Calculations on silver aluminium oxide [I-42d] with HSE06 hybrid DFT yield a computed band gap of 2.3 eV. When AgAlO2 (orthorhombic β, Pna21) is measured, the band gap is 2.95 eV.
With HSE06 hybrid DFT, we obtain for a (010)-oriented surface of dilithium oxide [Pnma] (film thickness 4.6 Å) a computed band gap of 3.7 eV. As measured, bulk Li2O (Fm-3m) has a band gap of 8.0 eV.
With HSE06 hybrid DFT, we obtain for ordered Sr₁.₅Ca₀.₅SnO₄ [Amm2] a computed band gap of 4.5 eV.
Calculations on Ni₇Ti₅ [P-3m1] with HISS yield a computed band gap of 0.0 eV.
With GW (G₀W₀@HSE06), we obtain for Bi₂Ge₂Se₅ [Cm] a computed band gap of 0.6 eV.
With optB88-vdW, we obtain for a (100)-oriented surface of CrB-type niobium monoboride (film thickness 6.6 Å) a computed band gap of 0.0 eV. Measurements on bulk NbB (B_f, Cmcm) find a band gap of 0 eV (a metal, no gap).
Calculations on Au₆HfMg₅ [C2/m] with SG4 yield a computed band gap of 0.0 eV.
Calculations on the (110) surface of Mg2ZnO3 [Cmc21] (9.8 Å film) with HSE06 hybrid DFT yield a computed band gap of 4.2 eV.
Calculations on Au₂Cu₇Ti [C2/m] with DFT-LDA yield a computed band gap of 0.0 eV.
With DFT (PBEsol), we obtain for a (110)-oriented surface of Pd₃Se [Cmcm] (film thickness 4.5 Å) a computed band gap of 0.0 eV.
Calculations on GeMn₂Se₄ [I-42m] with HSE06 hybrid DFT (remark: not the ground state) yield a computed band gap of 1.6 eV.
Calculations on AgAu₂SrZn₂ [P-3m1] with r2SCAN+SOC yield a computed band gap of 0.0 eV.
With DFT (PBEsol), we obtain for a (10-10)-oriented surface of ordered Ta₁.₅Nb₁.₅Pt [R32] (film thickness 10.5 Å) a computed band gap of 0.0 eV.
With r2SCAN+D3(BJ), we obtain for CuO [P4/nmm] a computed band gap of 0.0 eV.
Calculations on perovskite gadolinium orthochromite with HISS (remark: not the ground state) yield a computed band gap of 5.3 eV. Experiment gives it an optical gap of 3.21 eV (from a Tauc plot for a direct gap, at an unstated temperature, by diffuse reflectance, on a powder).
With r2SCAN meta-GGA, we obtain for Al₄C₄Ta₇Zr [Cm] a computed band gap of 0.0 eV.
Calculations on PtSSe₃Zr [Cm] with DFT-LDA yield a computed band gap of 0.2 eV.
Calculations on the (11-20) surface of BaMnP2Se8 [P-3] (9.1 Å film) with HSE12s (remark: doubtful) yield a computed band gap of 0.2 eV.
Calculations on RbKNaLiTe2 [Pmm2] with SCAN yield a computed band gap of 2.7 eV.
Calculations on a (010)-oriented surface of NbTi₃ [Amm2] (film thickness 9.5 Å) with HSE06 hybrid DFT yield a computed band gap of 0.0 eV. In experiments on bulk NbTi3 (phase not stated), the band gap is 0 eV (a metal, no gap).
Calculations on rock-salt scandium(III) nitride with HSE06 hybrid DFT yield a computed band gap of 0.9 eV. In the lab, it shows a band gap of 0.9 eV.
With HSE06 hybrid DFT, we obtain for a (010)-oriented slab of ScZn₃Zr (approximately 13 Å thick, indexed in the ordered unit cell, with Lu on the outermost Sc sites) a computed band gap of 0.0 eV.
With rVV10, we obtain for HfSe₂TaTe₂ [C2/m] a computed band gap of 0.0 eV.
Calculations on a 2D sheet of S₂Se₄Zr₃ [C2/m] (1 layer thick) with rVV10 yield a computed band gap of 0.6 eV.